PBE gives monoclinic Li5In3O4 in Pm, no. 6 a V/N of 15.5 Å3/atom.

rSCAN predicts that monoclinic Ta2ScLaO8 in P2, no. 3 has a V/N of 12.8 Å3/atom.

GFN1-xTB (tight binding) gives brookite titanium dioxide (+1.6% biaxial strain in the (010) plane) a V/N of 9.8 Å3/atom. In the lab, unstrained TiO2 (Pbca) shows a volume of 10.72 Å³/atom (diffraction).

r²SCAN predicts that orthorhombic Ga3AsSb2 in Imm2, no. 44 has a V/N of 26.7 Å3/atom.

r²SCAN gives HgZnSTe in P-4m2 a V/N of 27.0 Å3/atom.

PET-OMat-S (machine-learned potential) predicts that orthorhombic TaPb2TiO6 in Pmm2, no. 25 has a V/N of 13.2 Å3/atom.

PBE predicts that hexagonal Fe12Pr2Si7 in P-6, no. 174 has a V/N of 13.4 Å3/atom.

PBE predicts that B2 RhAl in Pm-3m has a V/N of 13.5 Å3/atom.